First-principles data

DFT-PBE predicts that HfGeSiSe6 (P2) has a cell volume per atom of 38 Å^3/atom.
DFT-PBEsol gives Sc2HfO5 (Cmc21) (-1.2% uniaxial deformation along [100]) a cell volume per atom of 13 Å^3/atom.
GFN1-xTB (tight binding) gives zinc-blende SiGe (F-43m) (at 4 GPa) a cell volume per atom of 22 Å^3/atom.
DFT-r2SCAN gives HfZr2TiO8 (Cmm2) (ε_biax = -1.5% in the (001) plane) a cell volume per atom of 12 Å^3/atom.
Measurements on Ga2O3 (C2/m) find a volume of 10.44 Å³/atom (273 K, diffraction). GFN1-xTB (tight binding) gives α-Ga2O3 (R-3c) a cell volume per atom of 10 Å^3/atom.
DFT-PBE gives HfZrC2 (R-3m) (ε_biax = -1% in the (0001) plane) a cell volume per atom of 12 Å^3/atom.
Experimentally, unstrained Li2TiF6 (P42/mnm) has a volume of 10.64 Å³/atom (diffraction). PET-MAD-S 1.6 (machine-learned potential) predicts that trirutile Li2TiF6 (ε_biax = -4.5% in the (001) plane) has a cell volume per atom of 10 Å^3/atom.
DFT-r2SCAN gives RuNiGe2 (Pmn21) (at a pressure of 15 GPa) a cell volume per atom of 13 Å^3/atom.
Experiment gives ReB2 (P63/mmc) a volume of 9.08 Å³/atom (diffraction). MACE-MPA-0 (machine-learned potential) predicts that hexagonal ReB2 (P63/mmc) has a cell volume per atom of 9 Å^3/atom.
Measurements on Cs2PdC2 (P-3m1) find a volume of 29.02 Å³/atom (diffraction). r2SCAN+D3(BJ)-ATM gives Cs2PdC2 (P-3m1) a cell volume per atom of 29 Å^3/atom.
GFN1-xTB (tight binding) predicts that CoNi3Si8 (Cmmm) has a cell volume per atom of 15 Å^3/atom.
In experiments on unstrained IrO2 (P42/mnm), the volume is 10.68 Å³/atom (diffraction). DFT-PBE predicts that IrO2 (P42/mnm) (ε_biax = +0.5% in the (110) plane) has a cell volume per atom of 11 Å^3/atom.
In the lab, InGaO3 (P63/mmc) shows a volume of 11.42 Å³/atom (diffraction). DFT-PBEsol gives InGaO3 (R3c) a cell volume per atom of 11 Å^3/atom.
DFT-PBEsol gives TaSiC2 (P63mc) a cell volume per atom of 12 Å^3/atom.
DFT-r2SCAN predicts that PbSrZr2O6 (Pmm2) has a cell volume per atom of 14 Å^3/atom.
As measured, BiNbO4 (P-1) has a volume of 13.55 Å³/atom (diffraction). SevenNet-l3i5 (machine-learned potential) gives BiNbO4 (Cmmm) a cell volume per atom of 15 Å^3/atom.
DFT (LDA) predicts that RuCo2Si6 (P-3m1) (ε_biax = -1% in the (11-20) plane) has a cell volume per atom of 13 Å^3/atom.
PBE+D3 predicts that Zn4STe2Se (Pmm2) has a cell volume per atom of 25 Å^3/atom.
DFT-r2SCAN gives BaSrHf2O6 (P4/mmm) (+1% uniaxial strain along [110]) a cell volume per atom of 14 Å^3/atom.
Experiment gives unstrained Al2Cu (I4/mcm) a volume of 14.96 Å³/atom (diffraction). EAM (force field) gives fluorite-type Al2Cu (ε_biax = +1% in the (111) plane) a cell volume per atom of 15 Å^3/atom.
DFT-PBE gives HgCdSeTe (Pmm2) a cell volume per atom of 33 Å^3/atom.
Experiment gives GaAs (F-43m) a volume of 22.59 Å³/atom (diffraction). GFN1-xTB (tight binding) predicts that SC16 GaAs (Pa-3) has a cell volume per atom of 22 Å^3/atom.
DFT-r2SCAN predicts that SnGe (I-4m2) has a cell volume per atom of 23 Å^3/atom.
vdW-DF-cx gives HfW3C2 (P63/mmc) a cell volume per atom of 13 Å^3/atom.